[r²SCAN+rVV10] Au3Ag4 (100) (#12), d_slab = 12.3 Å (remark: doubtful): DOS within ~0.2 eV of E_F = 0.245 states/eV per atom
[HSE06] Nb3WMo2, slab model of the (010) surface, thickness ≈ 8 Å, indexed as {100} in the underlying tetragonal cell: calculated bandgap = 0.0 eV
[B3LYP] GaS (R-3m), Re substituting for Ga, 1 in 14: calculated max. energy gap near E_F = 1.991 eV, calculated HOMO-LUMO energy gap ΔE_HL = 1.991 eV; vs lab value: GaS (3-layer polytype, R-3m): band gap 2.55 eV (film, room-temperature photoluminescence)
[HSE06] Ba2Au4ZnGe3 (#115), neutral Zn on the Au site (site 2 of 3), 30-atom supercell, elemental reference states (remark: doubtful: it includes the strain energy of another functional's geometry): energy of formation = 0.1 eV
[r²SCAN+SOC] Ag5InSn (#123), neutral In vacancy, cell size N_atoms = 28 (remark: doubtful): DOS within ~0.4 eV of E_F = 0.357 states/eV per atom
[HSE06] Cd4Hg2Se5Te (#8): mean Hg–neighbor distance (4 nearest neighbors) = 2.725 Å
[HSE06] Sn3As2S6 (#147): average volume per atom = 26 Å^3/atom
[mBEEF] HfFe6Sn6 (P6/mmm), (10-11) surface, 8.1 Å film (remark: not the ground state): workfunction = 4.5 eV